zinc-blende CdTe (space group F-43m), +2% equibiaxial strain in (001)
functional: LAK
calculated lowest direct band-gap energy E_dir: 0.974 eV
expt.: unstrained CdTe (cubic, F-43m): band gap 1.44 eV (direct)

L10 PtZn (space group P4/mmm), P = 5 GPa
functional: LDA
volume per atom: 13.2 Å³ per atom
expt.: PtZn (P4/mmm) at ambient pressure: volume 14.40 Å³/atom (diffraction)

wurtzite ZnS, P = 10 GPa
functional: Stillinger-Weber (force field)
volume per atom: 18.4 Å³ per atom
expt.: ZnS (P63mc) at ambient pressure: volume 19.81 Å³/atom (diffraction)

hawleyite (CdS), -2.4% equibiaxial strain in (001)
functional: GGA-PBEsol
ρ: 4.901 g cm⁻³
mean nearest-neighbor separation: 2.516 Å
d_min(S–first shell): 2.516 Å
first-shell S bond distance (max.): 2.516 Å
strain component in the direction normal to (001): 3.483 %
expt.: unstrained CdS (cubic, F-43m): density 4.82 g/cm³

ε-ZrH2 (space group I4/mmm)
functional: PET-OMAD-S (machine-learned potential)
VRH shear modulus G: 22.69 GPa
Hill-averaged Young's modulus: 64.27 GPa
elastic stiffness c11: 183.9 GPa
elastic stiffness c12: 108.3 GPa
elastic stiffness c13: 112.1 GPa
elastic stiffness c33: 135.3 GPa

Pt (space group Fm-3m), -1.6% uniaxial strain along [110]
functional: GGA-PBEsol
ρ: 21.63 g cm⁻³
mean nearest-neighbor separation: 2.726 Å
d_min(Pt–first shell): 2.726 Å
first-shell Pt bond distance (max.): 2.783 Å
⟨ε⊥⟩: 0.613 %
expt.: unstrained Pt (fcc, Fm-3m): density 21.37 g/cm³

cubic AlP, (001)-plane biaxial strain: +1%, cell clamped out of plane
functional: r²SCAN
remark: doubtful: the result may have an error that comes from the set-up or the analysis
electron effective mass: 0.34 m_0

intermetallic Ti2CuAl (space group I4/mmm)
functional: LDA
density of states N(E) averaged over approximately EF ± 0.2 eV: 1.176 states/eV per atom
mean carrier speed at the Fermi energy: 3.210 10⁵ m/s

CsCl-type RbI (space group Pm-3m)
functional: GGA-PBEsol
remark: without LO-TO splitting
top zone-centre optical mode: 62 cm⁻¹
expt.: RbI (Fm-3m): highest zone-centre phonon 76 cm⁻¹ (film, far-infrared transmission)

half-Heusler TaFeSb
functional: PET-OMAD-S (machine-learned potential)
remark: without LO-TO splitting
top zone-centre optical mode: 261 cm⁻¹

CaMg2C3N6 (space group C2/m)
functional: GGA-PBEsol
harmonic average of the effective mass of holes over crystal directions: 1.060 m_0
VRH shear modulus G: 26.70 GPa
Hill-averaged Young's modulus: 73.08 GPa
maximum zone-centre vibrational frequency of the computational cell: 2120 cm⁻¹
E_mix (ref. CaCN2 and MgCN2, both R-3m): 12.46 meV atom⁻¹
VRH Poisson's ratio: 0.369

half-Heusler LiGaSi, same cell size and shape as LiAlSi
functional: PBEsol+D3
calculated lowest direct band-gap energy E_dir: 1.200 eV